{"formula": "Cd4SbB3O10", "sg": "#8", "xc": "PBE+D3", "volume [Å³/atom]": 13}
{"formula": "ZnTlGaO4", "sg": "#160", "case": "+2.25% biaxial strain in the (10-10) plane", "xc": "PET-MAD-S 1.6+D3(BJ) (machine-learned potential)", "volume [Å³/atom]": 12}
{"formula": "ordered MgSe0.8Te0.2", "sg": "#44", "xc": "DFT (PBEsol)", "volume [Å³/atom]": 27}
{"formula": "ordered Hf0.5Ti0.5Se2", "sg": "#65", "case": "+4.5% uniaxial strain along [100]", "xc": "DFT (r2SCAN)", "volume [Å³/atom]": 25}
{"formula": "ScCu3Al2O6", "sg": "C2/m", "xc": "DFT (r2SCAN)", "volume [Å³/atom]": 11}
{"formula": "SbAsV2O8", "sg": "P1", "xc": "DFT (PBEsol)", "volume [Å³/atom]": 12}
{"formula": "IrO2", "sg": "P42/mnm", "case": "-2% biaxial strain in the (110) plane", "xc": "PET-MAD-S 1.6 (machine-learned potential)", "volume [Å³/atom]": 10, "measured": "unstrained IrO2 (P42/mnm): volume 10.68 Å³/atom (diffraction)"}
{"formula": "ordered In0.4Al0.6P0.4As0.6", "sg": "#160", "case": "at 8 GPa", "xc": "DFT (PBEsol)", "volume [Å³/atom]": 22}
{"formula": "ordered Mg0.5Zn0.5Cl2", "sg": "#115", "case": "+1% uniaxial strain along [110]", "xc": "DFT (LDA)", "volume [Å³/atom]": 22}
{"formula": "TaH2", "sg": "Fm-3m", "xc": "DFT (LDA)", "volume [Å³/atom]": 7}
{"formula": "L12 LaSn3", "xc": "DFT (r2SCAN)", "volume [Å³/atom]": 28, "measured": "volume 27.17 Å³/atom (diffraction)"}
{"formula": "L10 PtPd", "sg": "#123", "case": "-1% biaxial strain in the (001) plane", "xc": "rVV10", "volume [Å³/atom]": 16}
{"formula": "AlB3N4", "sg": "#44", "xc": "PET-MAD-S 1.6+D3(BJ) (machine-learned potential)", "volume [Å³/atom]": 10}
{"formula": "ScN", "sg": "#194", "xc": "DFT (r2SCAN)", "volume [Å³/atom]": 14, "measured": "ScN (Fm-3m): volume 10.94 Å³/atom (diffraction)"}
{"formula": "NbMoSe4", "sg": "P-6m2", "xc": "PBE+D3(BJ)", "volume [Å³/atom]": 20}
{"formula": "In3AlGaN2P3", "sg": "Cm", "xc": "SevenNet-l3i5 (machine-learned potential)", "volume [Å³/atom]": 19}
{"formula": "MgLuIn3Zn3", "sg": "P-4m2", "xc": "PET-OMat-S (machine-learned potential)", "volume [Å³/atom]": 21}
{"formula": "L12 FePt3", "xc": "SevenNet-0 (machine-learned potential)", "remark": "not the ground state", "volume [Å³/atom]": 15, "measured": "volume 14.42 Å³/atom (diffraction)"}
{"formula": "Cr2Te3", "sg": "#148", "xc": "PBE+D2", "volume [Å³/atom]": 25, "measured": "Cr2Te3 (P-31c): volume 24.27 Å³/atom (diffraction)"}
{"formula": "MgZn2O3", "sg": "Imm2", "case": "+1% biaxial strain in the (001) plane", "xc": "DFT (PBE)", "volume [Å³/atom]": 12}
{"formula": "Ca2ZnO3", "sg": "#71", "xc": "DFT (PBEsol)", "volume [Å³/atom]": 12}
{"formula": "Pb2BiTaO6", "sg": "P4/mmm", "xc": "DFT (PBE)", "volume [Å³/atom]": 16}
{"formula": "LiHgC12", "sg": "P6/mmm", "xc": "RPBE", "remark": "doubtful: it relaxed to a cell whose proportions differ from the given one's by over 8%", "volume [Å³/atom]": 16}
{"formula": "InGaO3", "sg": "#8", "case": "-0.75% uniaxial strain along [010]", "xc": "DFT (PBEsol)", "volume [Å³/atom]": 12, "measured": "unstrained InGaO3 (P63/mmc): volume 11.42 Å³/atom (diffraction)"}
{"formula": "Fe2Ni", "sg": "#139", "case": "at 4.5 GPa", "xc": "DFT (PBEsol)", "volume [Å³/atom]": 11}
{"formula": "Li3Ni3AgO8", "sg": "R-3m", "case": "at 10 GPa", "xc": "PET-OMat-S (machine-learned potential)", "volume [Å³/atom]": 9}
{"formula": "MnPTe3", "sg": "#12", "case": "-1% biaxial strain in the (001) plane", "xc": "rev-vdW-DF2", "volume [Å³/atom]": 26}
{"formula": "ordered Sc0.25In0.75N", "sg": "#156", "xc": "DFT (PBEsol)", "volume [Å³/atom]": 15}
{"formula": "Co", "sg": "Fm-3m", "xc": "revTPSS", "volume [Å³/atom]": 10, "measured": "volume 11.13 Å³/atom (291 K, diffraction)"}
{"formula": "Sr2PbSnO6", "sg": "#123", "xc": "MACE-MPA-0 (machine-learned potential)", "volume [Å³/atom]": 15}
{"formula": "MgAl2ZrO6", "sg": "#155", "xc": "MACE-MPA-0+D3(BJ) (machine-learned potential)", "volume [Å³/atom]": 9}
{"formula": "PdAu4Cu3Sn4", "sg": "#12", "xc": "DFT (r2SCAN)", "volume [Å³/atom]": 18}